CrAg₂TlF₈ [P2/m, No. 10] / r²SCAN+U / sizes of spin moments (with spin-orbit coupling, Cr) 2.38 μB
MgAl3 [P63/mmc] / DFT-r2SCAN / nearest neighbours (Al–Al) 2.81 Å / nearest neighbours (Mg–Al) 2.91 Å
MnKHP₃O₁₀ [P-1, No. 2] / r²SCAN+U / effective density of valence states at 300 K 2.9e+20 per cm³ / distance to the next valence band of its spin 0.10 eV / distance to the valence top of the other spin 0.87 eV
C28H32CdO9 [C2] / r²SCAN+rVV10 / volume 9.0 Å³/atom; vs experiment: volume = 9.73 Å³/atom (295 K, diffraction)